DFT results

Within DFT (r2SCAN), Al2NiPt (Fm-3m, cubic) is found to have a volume per atom of 13 Å³ per atom.

SO3 (P21/c) (+1% biaxial strain in the (001) plane) was studied in rev-vdW-DF2, where its volume per atom equals 13 Å³ per atom. As measured, unstrained SO3 (P21/c) has a volume of 13.78 Å³/atom (diffraction).

Within HSE06+D3(BJ), P2S2Se (R-3m, rhombohedral) is found to have a volume per atom of 18 Å³ per atom.

Within DFT (r2SCAN), Al3ScB2N6 (P3m1, trigonal) (external pressure of 10 GPa) is found to have a volume per atom of 9 Å³ per atom.

Within DFT-PBEsol, ScAuO2 (R-3m, rhombohedral) is found to have a volume per atom of 14 Å³ per atom.

Within PET-OMat-S (machine-learned potential), Ag3Cu2NiSn2 (R3m) is found to have a volume per atom of 17 Å³ per atom.

AlGaZn2 (C2/m, monoclinic) was studied in DFT-PBEsol, where its volume per atom equals 15 Å³ per atom.

Within HSE06+D3(BJ), S2As2O9 (P21/c, monoclinic) (external pressure of 2 GPa) is found to have a volume per atom of 13 Å³ per atom. As measured, S2As2O9 (P21/c) at ambient pressure has a volume of 14.13 Å³/atom (diffraction).

SnGeSTe (Pm, monoclinic) (+1.5% axial strain in the [010] direction) was studied in rev-vdW-DF2, where its volume per atom equals 27 Å³ per atom.

Within DFT-PBEsol, Zn3PbSSe3 (Pmm2, orthorhombic) is found to have a volume per atom of 25 Å³ per atom.

SmBi2O4Cl (P4/mmm) was studied in DFT (r2SCAN) (remark: doubtful: the cell isn't fully relaxed), where its volume per atom equals 17 Å³ per atom. Experimentally, it has a volume of 16.90 Å³/atom (diffraction).

Within DFT-PBEsol, HgSrGeSe4 (Ama2, orthorhombic) (external pressure of 1 GPa) is found to have a volume per atom of 27 Å³ per atom. Experiment gives HgSrGeSe4 (Ama2) at ambient pressure a volume of 27.61 Å³/atom (293 K, diffraction).

Within DFT-PBEsol, RuKO3 (P21/c, monoclinic) (+1% isotropic strain within the (001) plane) is found to have a volume per atom of 20 Å³ per atom.

Nb6Ta2Ti (P-31m, trigonal) was studied in DFT (r2SCAN), where its volume per atom equals 18 Å³ per atom.

Within hybrid DFT (HSE06), Al4Au3La2Ge (P-4m2, tetragonal) (-3% axial strain in the [100] direction) is found to have a volume per atom of 20 Å³ per atom.

Hg2Pb2SeTe3 (P-4m2, tetragonal) was studied in MS1, where its volume per atom equals 39 Å³ per atom.

GaInP2 (R3m, rhombohedral) (R3m chemical order, 38% hetero-pairs) was studied in DFT-PBEsol, where its volume per atom equals 23 Å³ per atom.

Within WC, IrTi (P4/mmm, tetragonal) (-2.4% axial strain in the [001] direction) is found to have a volume per atom of 15 Å³ per atom. When unstrained IrTi (P4/mmm) is measured, the volume is 14.74 Å³/atom (diffraction).

Within PET-OMat-S+D3(BJ) (machine-learned potential), Hf2N2O (C2/m, monoclinic) (-1% isotropic strain within the (001) plane) is found to have a volume per atom of 12 Å³ per atom.

Within DFT-PBEsol, Mn6O (P-31m) is found to have a volume per atom of 10 Å³ per atom.

Within DFT (r2SCAN), vanadium oxyphosphate (C2/c, monoclinic) (remark: doubtful: two programs disagree under PBEsol) is found to have a volume per atom of 11 Å³ per atom. Experimentally, VPO5 (Pnma) has a volume of 11.87 Å³/atom (diffraction).

Within TM, MgHgPb2As4 (I-4) (+1% biaxial strain in the (001) plane) is found to have a volume per atom of 29 Å³ per atom.

C14H18Br2At2N2 (P-1, triclinic) (-0.75% axial strain in the [100] direction) was studied in DFT (r2SCAN), where its volume per atom equals 13 Å³ per atom.

Within rMS-RPBEl, NiH3 (Pm-3m, cubic) is found to have a volume per atom of 5 Å³ per atom.